Simulation summary

MACE-MPA-0 (machine-learned potential) run on δ-hafnium nitride finished: volume = 11.6 Å³ per atom; vs experimental value: volume 11.53 Å³/atom (diffraction)
r2SCAN run on Zn2CuGaSe4 (space group Pmm2) finished: volume = 22.5 Å³ per atom
MACE-MPA-0 (machine-learned potential) run on ordered Sn0.6Si0.4 (space group R-3m), +2% biaxial strain parallel to (0001) finished: volume = 29.5 Å³ per atom
r2SCAN run on In3Ga2NSb4 (space group Imm2) finished: volume = 27.9 Å³ per atom
r2SCAN run on Y4AuCd (space group P4/mmm) finished: volume = 28.0 Å³ per atom
GAM run on InGaZnO4 (IGZO) (space group R3m), -1.5% biaxial strain parallel to (11-20) finished: volume = 12.2 Å³ per atom
r2SCAN run on SnZn5SeTe5 (space group Cm) finished: volume = 29.0 Å³ per atom
r2SCAN run on Hf3MoN3 (space group R3m), at a pressure of 3 GPa finished: volume = 12.6 Å³ per atom
PBEsol run on Ti2TaAl (space group P4/mmm) finished: volume = 16.5 Å³ per atom
MACE-MPA-0 (machine-learned potential) run on PbO2 (lead dioxide) (space group Pnma), +0.75% biaxial strain parallel to (010) finished: volume = 14.0 Å³ per atom; vs experimental value: unstrained PbO2 (P42/mnm): volume 13.88 Å³/atom (diffraction)
LDA run on Hf3IrAg2Al3 (space group P-62m), at a pressure of 12 GPa finished: volume = 16.0 Å³ per atom
EAM (force field) run on Ta8Ni (space group I4/mmm) finished: volume = 17.2 Å³ per atom
r2SCAN run on alpha-GaCuO2 finished: volume = 10.9 Å³ per atom; vs experimental value: volume 11.32 Å³/atom (diffraction)
LDA run on MnCdAl2 (space group I4/mmm) (remark: not the ground state) finished: volume = 14.4 Å³ per atom
r2SCAN run on PbMgS2 (space group I-42d) finished: volume = 28.2 Å³ per atom
PET-MAD-S 1.6+D3(BJ) (machine-learned potential) run on Al2NP (space group R3m), +0.8% biaxial strain in the (10-10) plane finished: volume = 14.9 Å³ per atom
vdW-DF2 run on RuNiPd4 (space group Amm2) finished: volume = 16.0 Å³ per atom
PBEsol run on ordered Sn0.75Ge0.25O2 (space group Immm), -2.4% biaxial strain parallel to (001) finished: volume = 11.1 Å³ per atom
PET-OMAD-S (machine-learned potential) run on Cu2CdSiSe2Te2 (space group C2), -3% uniaxial strain along [001] finished: volume = 24.4 Å³ per atom
PET-MAD-S 1.6 (machine-learned potential) run on TlKIn2O2 (space group Cm), at a pressure of 8 GPa finished: volume = 18.6 Å³ per atom
SevenNet-0 (machine-learned potential) run on Ba2RuHgN (space group P4/mmm) finished: volume = 28.4 Å³ per atom
r2SCAN run on Ru3Pt2Ag (space group Cm), +1% biaxial strain parallel to (001) finished: volume = 14.9 Å³ per atom
PBEsol run on Sn7S5Se2 (space group R-3m), at a pressure of 4 GPa finished: volume = 23.0 Å³ per atom
PBEsol run on Sr2YO3 (space group P-3m1), P-3m1 order with 17% unlike pairs finished: volume = 15.5 Å³ per atom